DFT results

1. BaCu2Sb2Se6 [P-1]: r2SCAN meta-GGA cell parameter a 6.132 angstrom, length of lattice vector b 7.368 angstrom, c-axis length 8.769 angstrom
2. ScPt12Sn3 [P4/mmm]: r2SCAN meta-GGA cell parameter a 4.010 angstrom, c-axis length 16.08 angstrom
3. W2Ir3Co3 [Amm2], Ag(Ir) (site 1 of 2), site fraction 1/12: r2SCAN meta-GGA cell parameter a 4.302 angstrom, length of lattice vector b 5.397 angstrom, c-axis length 9.171 angstrom, average distance from the impurity site to the 12 nearest atoms 2.696 angstrom, relative change in mean atomic volume 0.667 %
4. Mg4La5Ag [P4/mmm], Li(Ag), site fraction 1/4: r2SCAN meta-GGA cell parameter a 3.961 angstrom, c-axis length 19.64 angstrom, average distance from the impurity site to the 8 nearest atoms 3.404 angstrom, relative change in mean atomic volume 0.435 %
5. antiperovskite Ti3InN, Cl(N), with 25% chlorine: DFT (PBEsol) cell parameter a 4.231 angstrom, average distance from the impurity site to the 6 nearest atoms 2.287 angstrom, relative change in mean atomic volume 6.015 %
6. ordered Zn0.4Hg0.6S0.4Te0.6 [Cm]: r2SCAN meta-GGA (remark: doubtful: the k-mesh, or the interpolation on it, may be too coarse) cell parameter a 7.457 angstrom, length of lattice vector b 4.336 angstrom
7. B1 indium(III) arsenide, Si(In), with 25% silicon: r2SCAN meta-GGA cell parameter a 5.692 angstrom, average distance from the impurity site to the 6 nearest atoms 2.895 angstrom, relative change in mean atomic volume 0.273 %
8. SrCaSi [F-43m]: r2SCAN meta-GGA cell parameter a 7.407 angstrom
9. Sc5AgS8 [I-4m2], P(S) (next to 4 Sc), site fraction 1/16: r2SCAN meta-GGA cell parameter a 7.564 angstrom, c-axis length 10.82 angstrom, average distance from the impurity site to the 4 nearest atoms 2.629 angstrom, relative change in mean atomic volume 0.259 %
10. CdPSe2S, Br(Se) in a sheet, site fraction 1/12: r2SCAN meta-GGA cell parameter a 6.425 angstrom, length of lattice vector b 11.41 angstrom, separation of the outermost nuclei along the surface normal 3.769 angstrom, mean nearest-neighbor distance d_NN of the dopant site 2.769 angstrom, relative variation of the area per atom 1.411 %
11. HfPd6Zn5 [Cmmm]: r2SCAN meta-GGA cell parameter a 4.079 angstrom, length of lattice vector b 12.14 angstrom, c-axis length 7.077 angstrom, mass per unit volume 10.84 g/cm^3, mean NN distance 2.653 angstrom, shortest nearest-neighbor distance 2.632 angstrom
12. Sc4GeTe4 [C2/m]: r2SCAN meta-GGA cell parameter a 13.69 angstrom, length of lattice vector b 4.078 angstrom, c-axis length 10.09 angstrom
13. ordered Cd0.75Hg0.25Te [P-4m2], Se(Te) (next to 2 Cd and 2 Hg), with 6.25% selenium: r2SCAN meta-GGA cell parameter a 4.629 angstrom, c-axis length 13.04 angstrom, average distance from the impurity site to the 4 nearest atoms 2.710 angstrom, relative change in mean atomic volume -1.136 %
14. Nb2Pd [P4/nmm], Ta(Nb) (next to 13 Nb and 1 Pd), site fraction 1/16: r2SCAN meta-GGA cell parameter a 3.304 angstrom, c-axis length 9.342 angstrom, average distance from the impurity site to the 14 nearest atoms 3.028 angstrom, relative change in mean atomic volume -0.010 %
15. Cu2ZnGeTe4 [I-4], Co substituting for Zn, 1 in 4: r2SCAN meta-GGA cell parameter a 6.017 angstrom, c-axis length 11.94 angstrom, average distance from the impurity site to the 4 nearest atoms 2.563 angstrom, relative change in mean atomic volume -0.693 %
16. GaS (gallium(II) sulfide) [R-3m]: r2SCAN+D3(BJ) cell parameter a 3.586 angstrom, c-axis length 23.21 angstrom [experimental value: a = 3.605, c = 23.45 Å (3-layer polytype, powder X-ray diffraction)]